Calculated properties

r²SCAN run on Tl3Ho5 (P63/mcm, hexagonal) (remark: 4f moments left out) finished: net spin moment = 0.00 μ_B/atom
HSE06 run on MnPrO4 (I41/amd, tetragonal) (remark: 4f levels left out) finished: calculated electronic band gap = 3.22 eV
r²SCAN run on Mn2Ru3Ga4 (P-3m1), (0001) surface finished: specific surface energy = 1.36 J/m²
HSE06 run on Ga2BaB2O7 (Cmcm, orthorhombic) finished: calculated electronic band gap = 6.10 eV
r²SCAN run on InZn2AgS4 (102) surface (I-42m, tetragonal) finished: ionization potential = 5.93 eV
r2SCAN+rVV10 run on Tl4Nb4O13 (F-43m), neutral O vacancy, O-rich finished: formation energy E_f = -0.06 eV
r²SCAN run on Ge2BP (I-42d, tetragonal) finished: formation energy from the elements = -0.02 eV atom⁻¹
r²SCAN run on AlGaCu2S4 (102) surface (I-4, tetragonal) finished: specific surface energy = 0.67 J/m²
r²SCAN run on Sc3GeSe2 (C2/m, monoclinic) finished: G = 56 GPa, tensile modulus = 137 GPa
r2SCAN+rVV10 run on Al6NbZr (001) surface (P4/mmm, tetragonal) finished: specific surface energy = 2.21 J/m²
r²SCAN run on W8Cu3Bi4AgO32 (013) surface (P-1, triclinic) finished: specific surface energy = 0.47 J/m²
r²SCAN run on Co3Ca5Si4O16 (P-1, triclinic) finished: G = 51 GPa, tensile modulus = 132 GPa
r²SCAN run on Sr2NbO4 (Cmce) finished: cell volume per atom = 14.6 Å³/atom
r2SCAN+rVV10 run on Sc3Te4 (R-3m, rhombohedral) finished: cell volume per atom = 28.5 Å³/atom
r²SCAN run on ordered Mg0.75Hg0.25O (Pmn21, orthorhombic) finished: density = 5.36 g/cm³, ΔE vs. competing phases = 128 meV per atom, cohesion energy = 4.32 eV atom⁻¹
r2SCAN+U, scaled to measurement run on SnMg2F6 (P-31m, trigonal) finished: Mn²⁺ emission energy (r2SCAN+U) = 1.97 eV
PBEsol run on Sr3MgZr4As8O32 (Cm, monoclinic) finished: incompressibility = 52 GPa
r2SCAN+rVV10 run on BeCd4Se5 (I-4, tetragonal) finished: smallest splitting between the lowest and next conduction bands near the conduction band minimum = 2.95 eV, lightest principal electron mass = 0.13 m_e, m*e along the heaviest axis = 0.14 m_e, abs(Ec↑ − Ec↓) = 0.00 eV, energy separation to the next conduction band at the CBM = 3.12 eV, minimum splitting between the top two valence bands near the VBM = 0.00 eV
r2SCAN+U run on rock-salt manganous oxide finished: cell volume per atom = 11.0 Å³/atom; vs measured: volume = 11.02 Å³/atom (diffraction)
the study of doping limits (r2SCAN, against HSE06's band edges) run on CaAl2As2O7 (R-3c) finished: p-type pinning level E_pin − E_VBM = 1.24 eV, upper limit of the Fermi level under n-type doping, measured down from the CBM = 1.57 eV
r2SCAN+rVV10 run on VSn15Te16 (411) surface (Im-3m, cubic) finished: specific surface energy = 0.40 J/m²
r²SCAN run on Chevrel phase Mo6LiSe8 finished: density = 6.43 g/cm³, ΔE vs. competing phases = 25 meV per atom, cohesion energy = 4.40 eV atom⁻¹, DOS at the Fermi level = 0.59 per eV per atom
r²SCAN run on SnBe2SiP4 (I-4, tetragonal) finished: G = 63 GPa, tensile modulus = 154 GPa
PBEsol run on V3TaC (101) surface (Pnma, orthorhombic) finished: specific surface energy = 3.16 J/m²